Pt$_2$W (Immm, No. 71); r²SCAN; cell parameter a: 2.771 Å; lattice parameter b: 3.957 Å; lattice constant c: 8.298 Å; density: 20.95 g/cm3; average nearest-neighbor distance ⟨d$_{NN}$⟩: 2.729 Å; shortest W nearest-neighbour distance: 2.769 Å
ordered Hg$_{0.25}$Zn$_{0.75}$S$_{0.25}$Te$_{0.75}$ (P3m1, No. 156); r²SCAN; cell parameter a: 4.270 Å; lattice constant c: 14.12 Å; density: 6.046 g/cm3; average nearest-neighbor distance ⟨d$_{NN}$⟩: 2.563 Å; shortest S nearest-neighbour distance: 2.333 Å; d$_{max}$ from S to its first coordination shell: 2.538 Å
Cd5Se4Te (R3m); r²SCAN; cell parameter a: 4.398 Å; lattice constant c: 53.84 Å; density: 5.554 g/cm3; average nearest-neighbor distance ⟨d$_{NN}$⟩: 2.670 Å
Be3ZnS3Se (R3m); r²SCAN; cell parameter a: 3.581 Å; lattice constant c: 35.47 Å; density: 3.385 g/cm3; average nearest-neighbor distance ⟨d$_{NN}$⟩: 2.158 Å
SrSb$_2$SnO$_6$ (R3, No. 146), at 4 gigapascals; r²SCAN; cell parameter a: 6.009 Å; lattice constant c: 14.31 Å; density: 6.078 g/cm3; average nearest-neighbor distance ⟨d$_{NN}$⟩: 2.071 Å; Sb-site bond length averaged over the 6 nearest neighbours: 2.372 Å
VKOBr$_3$Cl (P1, No. 1); r²SCAN (remark: doubtful: two programs disagree under PBEsol); cell parameter a: 4.264 Å
Ba2LaTaO6 (R-3); HSE; cell parameter a: 6.141 Å; lattice constant c: 14.79 Å; density: 7.120 g/cm3; average nearest-neighbor distance ⟨d$_{NN}$⟩: 2.179 Å; shortest Ba nearest-neighbour distance: 2.707 Å; d$_{max}$ from Ba to its first coordination shell: 2.707 Å
Al$_4$PdNiRu$_4$ (Amm2, No. 38), -0.5% uniaxial deformation along [001]; GGA-PBEsol; cell parameter a: 4.173 Å; lattice parameter b: 4.174 Å; lattice constant c: 15.09 Å; density: 8.558 g/cm3; average nearest-neighbor distance ⟨d$_{NN}$⟩: 2.542 Å; shortest Al nearest-neighbour distance: 2.519 Å
IrPbNaH$_6$ (P3m1, No. 156); r²SCAN; cell parameter a: 4.957 Å; lattice constant c: 4.982 Å; density: 6.710 g/cm3; average nearest-neighbor distance ⟨d$_{NN}$⟩: 1.848 Å
Ru$_3$TaSi$_2$ (P4/mmm, No. 123); r²SCAN; cell parameter a: 2.917 Å; lattice constant c: 9.468 Å; density: 11.14 g/cm3; average nearest-neighbor distance ⟨d$_{NN}$⟩: 2.539 Å; average distance from Ru to its 13 nearest neighbors: 2.718 Å
RuSn2 (I4/mcm); r²SCAN; cell parameter a: 6.381 Å; lattice constant c: 5.767 Å; density: 9.575 g/cm3; average nearest-neighbor distance ⟨d$_{NN}$⟩: 2.789 Å [experiment: a = 6.389, c = 5.693 Å (diffraction)]
ordered HgSe$_{0.125}$Te$_{0.875}$ (P$\bar{4}$2m, No. 111); GGA-PBEsol; cell parameter a: 6.465 Å; lattice constant c: 12.92 Å; density: 7.923 g/cm3; average nearest-neighbor distance ⟨d$_{NN}$⟩: 2.774 Å
arsenopyrite (FeAsS); r²SCAN; cell parameter a: 5.697 Å; lattice parameter b: 5.643 Å; lattice constant c: 5.715 Å; density: 6.338 g/cm3; average nearest-neighbor distance ⟨d$_{NN}$⟩: 2.242 Å; conventional unit cell angle β: 111.7 ° [experiment: a = 5.761, b = 5.684, c = 5.767 Å (single crystal, 298 K, single-crystal X-ray diffraction, on the paper's own axes), density = 6.1 g/cm³ (arsenopyrite, specific gravity)]
ZnRuHf$_2$ (P4/mmm, No. 123); r²SCAN; cell parameter a: 3.230 Å; lattice constant c: 6.636 Å; density: 12.55 g/cm3; average nearest-neighbor distance ⟨d$_{NN}$⟩: 2.811 Å; average distance from Hf to its 8 nearest neighbors: 2.823 Å
B20 AlPt; r²SCAN; cell parameter a: 4.879 Å; density: 12.70 g/cm3; average nearest-neighbor distance ⟨d$_{NN}$⟩: 2.603 Å; shortest Pt–X distance (X any atom): 2.603 Å [experiment: a = 4.866 Å (FeSi type), density = 12.8 g/cm³ (X-ray)]
ordered Ge$_{0.5}$Si$_{0.5}$O$_2$ (Cmmm, No. 65); r²SCAN; cell parameter a: 6.047 Å; lattice parameter b: 6.112 Å; lattice constant c: 2.776 Å; density: 5.332 g/cm3; average nearest-neighbor distance ⟨d$_{NN}$⟩: 1.804 Å; shortest Si nearest-neighbour distance: 1.794 Å
PbSi$_3$CGe$_3$ (Pmm2, No. 25), +1.2% (100) biaxial strain; r²SCAN; cell parameter a: 3.870 Å; lattice parameter b: 7.718 Å; lattice constant c: 5.550 Å; density: 5.223 g/cm3; average nearest-neighbor distance ⟨d$_{NN}$⟩: 2.198 Å; shortest C nearest-neighbour distance: 1.910 Å
HgP$_2$ (Pna2$_1$, No. 33), -1.5% uniaxial deformation along [001]; r²SCAN; cell parameter a: 9.906 Å; lattice parameter b: 5.475 Å; lattice constant c: 5.075 Å; density: 6.336 g/cm3; average nearest-neighbor distance ⟨d$_{NN}$⟩: 2.284 Å; shortest P nearest-neighbour distance: 2.173 Å
ordered Sc$_{0.5}$Al$_{0.5}$N (I4$_1$/amd, No. 141), at 12 gigapascals; GGA-PBEsol; cell parameter a: 4.276 Å; lattice constant c: 8.254 Å; density: 4.398 g/cm3; average nearest-neighbor distance ⟨d$_{NN}$⟩: 2.011 Å; shortest Al nearest-neighbour distance: 1.967 Å; d$_{max}$ from Al to its first coordination shell: 2.140 Å
ordered Ba$_{0.25}$Ca$_{0.75}$Si$_2$ (R32, No. 155); r²SCAN; cell parameter a: 9.201 Å; lattice constant c: 11.03 Å; density: 2.971 g/cm3; average nearest-neighbor distance ⟨d$_{NN}$⟩: 2.625 Å
Pb4SSe2Te (P4/mmm), -1% biaxial strain in the (001) plane; r²SCAN; cell parameter a: 4.366 Å; lattice constant c: 12.46 Å; density: 8.015 g/cm3; average nearest-neighbor distance ⟨d$_{NN}$⟩: 3.032 Å; shortest Te nearest-neighbour distance: 3.087 Å; d$_{max}$ from Te to its first coordination shell: 3.271 Å
AlGa$_5$P$_2$As$_4$ (R3, No. 146); HSE; cell parameter a: 6.851 Å; lattice constant c: 19.55 Å; density: 4.623 g/cm3; average nearest-neighbor distance ⟨d$_{NN}$⟩: 2.408 Å; shortest P nearest-neighbour distance: 2.386 Å; d$_{max}$ from P to its first coordination shell: 2.391 Å
Sc$_3$SiC (Pm$\bar{3}$m, No. 221); GGA-PBEsol; cell parameter a: 4.381 Å; density: 3.456 g/cm3; average nearest-neighbor distance ⟨d$_{NN}$⟩: 2.372 Å
ZrCaN$_2$ (R$\bar{3}$m, No. 166), at 3 gigapascals; r²SCAN; cell parameter a: 3.296 Å; lattice constant c: 16.72 Å; density: 5.044 g/cm3; average nearest-neighbor distance ⟨d$_{NN}$⟩: 2.307 Å; shortest Ca nearest-neighbour distance: 2.478 Å; d$_{max}$ from Ca to its first coordination shell: 2.478 Å